DFT results

crystal; space group; system; theory; remark; valence band maximum below the vacuum level [eV]; expt.
tetragonal LaVO4; I41/amd; (100) surface, 7.5 Å film; WC; -; 6.93; -
NaC (disodium acetylide); I41/acd, no. 142; (110) slab, t_film = 9.5 Å; GGA-PBE; -; 4.88; -
Sn3S2Se4; C2/m, no. 12; free-standing 2D crystal, 2 monolayers; PBE+D3(BJ); -; 6.02; -
InAlN2; R3m, no. 160; (11-20) slab, t_film = 9.9 Å; GGA-PBEsol; -; 5.26; -
Sb4S3Te3; Cm; sheet, 3 layers; rev-vdW-DF2; doubtful; 5.82; -
rutile titanium(IV) oxide; -; (001) slab, t_film = 8.9 Å; GGA-PBEsol; -; 6.44; ionisation energy = 7.57 eV (single crystal, (001) face, UPS work function plus XPS valence-band edge)
Ga2SeS; Pmn21, no. 31; (100) slab, t_film = 7.5 Å; HSE06@PBE; -; 6.26; -
WS2; -; neutral S vacancy in a sheet, 36-atom cell; LDA; -; 5.97; -
MgPbS2; Pmmn; (010) surface, 14.2 Å film; r²SCAN; -; 4.74; -
wurtzite cadmium(II) sulfide; P63mc, no. 186; (10-10) slab, t_film = 3.6 Å; PBE+D3(BJ); -; 5.78; CdS (P63mc): ionisation energy = 7.21 eV
low cristobalite (silicon(IV) oxide); -; (001) slab, t_film = 8.8 Å; GGA-PBEsol; -; 8.12; SiO2 (amorphous): ionisation energy = 9.4 eV
TlI (thallous iodide); Cmcm, no. 63; free-standing 2D crystal, 2 monolayers; LDA; -; 5.08; TlI (Cmcm): ionisation energy = 5.6 eV (p-type)
In4AlP3Sb2; Cm, no. 8; (010) slab, t_film = 8.5 Å; revPBE+D3(BJ); -; 4.93; -
TiSiO4 (titanium orthosilicate); Cmmm, no. 65; (100) slab, t_film = 6.3 Å; BLYP; -; 7.50; -
CrSiTeS2; -; sheet; HSE; not the ground state; 5.95; -
AlSb (aluminium antimonide); -; thin (110)-oriented layer, approx. thickness 9 Å, P instead of the outermost Sb; GGA-PBEsol; -; 5.10; -
Nb2AsP; Imm2, no. 44; (010) slab, t_film = 3.4 Å; GGA-PBEsol; -; 5.07; -
rhombohedral bismuth(III) iodide; -; free-standing 2D crystal, 2 monolayers; PBE+D3; -; 6.38; BiI3 (R-3): ionisation energy = 6.3 eV (film, ultraviolet photoelectron spectroscopy)
15R-ZnS; R3m; (11-20) surface, 3.8 Å film; GGA-PBE; -; 6.18; ZnS (phase not stated): ionisation energy = 7.6 eV
rocksalt magnesium selenide; -; (001) slab, t_film = 5.4 Å; r²SCAN; -; 5.82; -
Bi3SbTe6; Cm; sheet, 2 layers; LDA; -; 5.26; -
Sc3InAlN5; Cm, no. 8; (010) slab, t_film = 8.9 Å; GGA-PBEsol; -; 4.13; -
MgCdTe2; I-42d, no. 122; (110) slab, t_film = 11.4 Å; PBE0@PBE; -; 6.38; -
HfZrO4; Pc; (010) surface, 15.0 Å film; LDA; -; 7.39; -